Calculated properties

InGa3PSb2As (Pmm2), -1% uniaxial strain along [001] | r²SCAN+D3(BJ)-ATM | strain-induced change in total energy 0.558 meV/atom | uniaxial normal stress (compression negative) -0.679 GPa
NbVAu2 (P4/mmm), +1.5% biaxial strain in the (110) plane | HSE06 | volume per atom 16.4 Å³/atom
Rb2LiZrOF5 (I4mm) | r2SCAN | lowest zone-center optical phonon frequency (negative if imaginary) 79.21 1/cm | average high-frequency dielectric constant 2.339 | static refractive index n(0) averaged over directions 1.530 | birefringence (ne − no) 0.050
wurtzite BeO (P6_3mc), -0.75% biaxial strain in the (11-20) plane | r2SCAN | volume per atom 6.8 Å³/atom; vs measured: unstrained BeO (P63mc): volume = 6.90 Å³/atom (diffraction)
ScNb2Al4 (I4/mmm), on the lattice of ScW2Al4 | PBEsol | room-temperature resistivity 22.4 micro-ohm cm
Ba4AsI5 (C2/m), on the lattice of Pb4AsI5 | DSH | calculated VBM–CBM gap 2.45 eV
MgLa2InN (P4/mmm) | PBEsol | near-Fermi-level density of states (DOS, window half-width ≈ 0.2 eV) 0.377 states/eV per atom | arithmetic mean of the Voigt and Reuss shear moduli 44.77 GPa | isotropic Young's modulus in the Voigt–Reuss–Hill (VRH) scheme 111.4 GPa | single-crystal elastic constant C11 153.6 GPa | single-crystal elastic constant C12 25.20 GPa | single-crystal elastic constant C13 52.42 GPa
TiPd3 (I4/mmm) | HISS | volume per atom 14.7 Å³/atom; vs measured: TiPd3 (Pm-3m): volume = 13.94 Å³/atom (diffraction)
CsCuAlF6 (C2) | SevenNet-0 (machine-learned potential) (remark: without LO-TO splitting) | ω_max(Γ) 558 1/cm
HfVW2 (Cmmm), on the lattice of NbVW2 | PBEsol | room-temperature resistivity 15.7 micro-ohm cm
Ba2MgN6C6O6 (R-3) | HSE06 (remark: without LO-TO splitting) | ω_max(Γ) 1608 1/cm
SrLaPt2P2 (P-3m1) | PBEsol | single-crystal elastic constant C33 131.3 GPa | single-crystal elastic constant C44 40.71 GPa | VRH Poisson's ratio 0.310 | longitudinal wave velocity of the polycrystalline aggregate 4.319 km/s | aggregate shear-wave velocity VS 2.266 km/s | θD from elastic constants 273.5 K
Nb2Co3Al (Cmmm) | PBEsol | near-Fermi-level density of states (DOS, window half-width ≈ 0.2 eV) 1.024 states/eV per atom
MnGaAl (P4_2/mmc) | PBEsol | E_f -0.20 eV/atom
ordered TlI0.5Cl0.5 (Pm) | HSE06 | calculated VBM–CBM gap 2.36 eV
MgGe4Se5 (C2/m) | r2SCAN | volume per atom 22.1 Å³/atom
ScZr4Cd (Cmmm), on the lattice of ScZr4In | PET-MAD-S 1.6 (machine-learned potential) (remark: without LO-TO splitting) | ω_max(Γ) 189 1/cm
BeSiBiSb (Cc) | AM05 | E_f 0.23 eV/atom
AlScIn2N4 (Cm) | PBEsol | compression modulus 198 GPa
Ba2TlSbO6 (I4/m), at 4 GPa | HSE12s+SOC | calculated minimum vertical band gap 2.073 eV
Pt3TeS5 (Cm), -3% uniaxial strain along [010] | rVV10 | near-Fermi-level density of states (DOS, window half-width ≈ 0.2 eV) 0.095 states/eV per atom | strain-induced change in total energy 7.438 meV/atom | uniaxial normal stress (compression negative) -3.753 GPa
MgTe (R3m) | PBEsol | volume per atom 33.4 Å³/atom; vs measured: MgTe (P63mc): volume = 32.42 Å³/atom (diffraction)
Cu3Co (Pm-3m) | PBEsol+DMFT | largest local d moment surviving at long times in the paramagnet 1.498 Bohr magnetons | largest instantaneous d-shell magnetic moment 1.774 Bohr magnetons | QP mass enhancement 5.269
BaGaSiF (P4/nmm), on the lattice of BaAlSiF | BLYP (remark: doubtful) | near-Fermi-level density of states (DOS, window half-width ≈ 0.2 eV) 0.121 states/eV per atom
Ruddlesden–Popper Sr3Ti2O7, +0.8% biaxial strain in the (001) plane | PBEsol | calculated VBM–CBM gap 1.88 eV; vs measured: unstrained Sr3Ti2O7 (layered perovskite, I4/mmm): band gap = 3.2 eV
MgPd2Cu (Fm-3m) | PET-OMat-S (machine-learned potential) (remark: without LO-TO splitting) | ω_max(Γ) 278 1/cm
HgZn4Se2Te3 (R3m), +1.2% uniaxial strain along [11-20] | PBEsol | calculated VBM–CBM gap 0.00 eV
ZnV2O6 (Amm2), +1% biaxial strain in the (001) plane | HSE06 | calculated minimum vertical band gap 3.379 eV; vs measured: unstrained ZnV2O6 (C2/m): smallest direct gap = 2.6 eV (powder, diffuse reflectance)
K2GaYO4 (P2/m), on the lattice of K2GaInO4 | r2SCAN (remark: without LO-TO splitting) | ω_max(Γ) 588 1/cm
PtAu4 (I4/m), -0.75% biaxial strain in the (100) plane | r2SCAN | volume per atom 17.0 Å³/atom
GaAl3BAs5 (R3m), -1.5% biaxial strain in the (0001) plane | HSE06 (remark: without LO-TO splitting) | ω_max(Γ) 647 1/cm
ZrTi3Ta4Si4 (I4mm) | PBEsol | E_f -0.59 eV/atom